We ran optB88-vdW on MgZrIrIn [F-43m] (+3% equibiaxial strain in (001)) and found that its cell volume per atom is 18.5 Å³ per atom. We ran r2SCAN on Rb2NbMnF6 [Fm-3m] and found that its cell volume per atom is 16.0 Å³ per atom. When Sr2Au3Si [Pmm2] is calculated with rMS-RPBEl, the cell volume per atom is 25.5 Å³ per atom. We ran HSE06 on Ra3CaO4 [Cmmm] and found that its cell volume per atom is 21.0 Å³ per atom. When CaInAlCl6 [P312] is calculated with HISS, the cell volume per atom is 29.8 Å³ per atom. We ran PET-OMat-S+D3(BJ) (machine-learned potential) on selenium(VI) oxide (SeO3) [P2_1/c] and found that its cell volume per atom is 15.4 Å³ per atom. In the lab, SeO3 (P-421c) shows a volume of 15.32 Å³/atom (diffraction). We ran HSE06 on Mo2S3Se [Imm2] and found that its cell volume per atom is 18.8 Å³ per atom. When Ta2Al3Sn [Fmmm] is calculated with PBEsol, the cell volume per atom is 21.4 Å³ per atom.